Calculated properties

wurtzite lithium chloride by CHGNet 0.3.0 (machine-learned potential) → lowest optical phonon at the zone centre (negative if imaginary) 58.35 cm⁻¹
AlBNP [P-6m2] by PBE+D3(BJ) → lattice constant a 3.156 Å, lattice constant c 6.513 Å, density 2.446 g/cm³, mean distance to the nearest neighbour 1.822 Å
HfTe2, sheet, +1% biaxial strain in its plane by PBEsol → density of states within about 0.2 eV of the Fermi level 0.212 states/eV per atom
ordered Sn0.5Ge0.25Si0.25O2 [No. 82], +1.6% biaxial strain in the (110) plane, other dimensions held by MACE-MPA-0+D3(BJ) (machine-learned potential) → energy relative to the unstrained cell 6.770 meV/atom, mean in-plane stress, positive in tension 6.243 GPa
WIr3O8 [No. 10] by PBEsol → volume 11 Å³ per atom
NbSTe [No. 186] by SCAN (remark: doubtful: it includes the strain energy of another functional's geometry) → formation energy -0.8 eV per atom
rock-salt lead telluride by PBE → Poisson's ratio (Hill average) 0.240, longitudinal speed of sound in a polycrystal 3.003 km/s, transverse speed of sound in a polycrystal 1.756 km/s, elastic Debye temperature 176.7 K; vs measured: Poisson's ratio = 0.28 (rock salt, ultrasonic sound velocity), longitudinal speed of sound = 2910 m/s (300 K, ultrasonic pulse-echo), transverse speed of sound = 1610 m/s (rock-salt, ultrasonic), Debye temperature = 129 K (from fit of thermal expansion V(T), neutron powder diffraction)
Cr2Se3 [R-3], +1.5% uniaxial strain along [0001] by HSE06 → largest spin moment on one atom 3.060 μB; vs measured: unstrained Cr2Se3 (R-3): ordered moment = 2.6 μB (for Cr, 6.5 K, quoted from the magnetic structure study of Adachi et al.)